Simulation summary

Calculations on GaB4P5 (Cm, No. 8) (ε_biax = +2.4% in the (001) plane) with GGA-PBEsol yield an atomic volume of 13 Å³/atom.
Calculations on MgAgCd2 (Fm-3m) with PET-OMat-S (machine-learned potential) yield an atomic volume of 20 Å³/atom.
Calculations on HfW2MoN4 (P3m1) with GGA-PBE yield an atomic volume of 11 Å³/atom.
Calculations on KLiMnS2 (I-4m2) with PET-OMat-S (machine-learned potential) (remark: not the ground state) yield an atomic volume of 22 Å³/atom.
With rev-vdW-DF2, we obtain for Ge4OS3 (Pm) an atomic volume of 20 Å³/atom.
With PBE+U, we obtain for ZnEu2SiP (Cmc21, No. 36) an atomic volume of 25 Å³/atom.
With PET-OMat-S (machine-learned potential), we obtain for CoCaO2 (P4/mmm, No. 123) (ε_[100] = +1%, uniaxial) an atomic volume of 12 Å³/atom.
With r²SCAN, we obtain for antifluorite Li2Se (Fm-3m) an atomic volume of 18 Å³/atom. As measured, it has a volume of 18.05 Å³/atom (diffraction).